| Formula | Space group | Method | Average volume per atom [Å^3/atom] | expt. |
|---|---|---|---|---|
| intermetallic MgTiPt2 | Fm-3m, no. 225 | r2SCAN meta-GGA | 16 | - |
| intermetallic Zr5InBi3 | P63/mcm, no. 193 | r²SCAN+rVV10 | 23 | - |
| Mn2CrSbO6 | R3 | r2SCAN meta-GGA | 11 | Mn2CrSbO6 (P21/c): volume 10.63 Å³/atom (300 K, diffraction) |
| potassium platinum carbide (K2PtC2) | P-3m1, no. 164 | HSE06 hybrid DFT | 24 | - |
| Sc2SiTe4 | C2/m | r²SCAN+rVV10 | 29 | - |
| Y3AlN | Pm-3m | r2SCAN meta-GGA | 22 | - |
| MgTeO4 | Pbcn | r2SCAN meta-GGA | 11 | - |
| Hf2CuSi4 | Cmcm | r²SCAN+rVV10 | 15 | - |
| chalcopyrite LiGaTe2 | I-42d, no. 122 | r²SCAN+rVV10 | 29 | - |
| Sc2Hf3N4 | P-3m1 | r2SCAN meta-GGA | 13 | - |
| hexagonal La(OH)3 | - | r2SCAN meta-GGA | 10 | - |
| thallium lead bromide (TlPbBr3) | Cmcm, no. 63 | HSEsol | 34 | - |
| W2CuAl5 | P-4m2 | r2SCAN meta-GGA | 14 | - |
| magnesium boride (MgB7) | Imma, no. 74 | r2SCAN meta-GGA | 8 | volume 7.95 Å³/atom (293 K, diffraction) |
| intermetallic Au2HgIn2Sn | R3m, no. 160 | r2SCAN meta-GGA | 24 | - |
| calcium zirconium titanium oxide (CaZrTi2O7) | P-1, no. 2 | r2SCAN meta-GGA | 12 | - |
| Ge2Te3 | P-31m, no. 162 | r2SCAN meta-GGA | 31 | - |
| Zr5CSb3 | P63/mcm, no. 193 | r2SCAN meta-GGA | 20 | - |
| zavaritskite (BiOF) | - | r²SCAN+rVV10 | 14 | volume 14.66 Å³/atom (diffraction) |
| Ca6SnO8 | Fm-3m | r2SCAN meta-GGA | 14 | - |
| yttrium aluminum sulfide (Y2AlS) | Cmcm, no. 63 | r2SCAN meta-GGA | 23 | - |
| bismuth magnesium manganese oxide (Bi2MgMnO6) | P21/c, no. 14 | r²SCAN+U | 12 | - |
| strontium niobium oxide (Sr3Nb4O12) | Im-3, no. 204 | r2SCAN meta-GGA | 13 | - |
| CuCd2GaTe4 | I-42m | r²SCAN+rVV10 | 31 | - |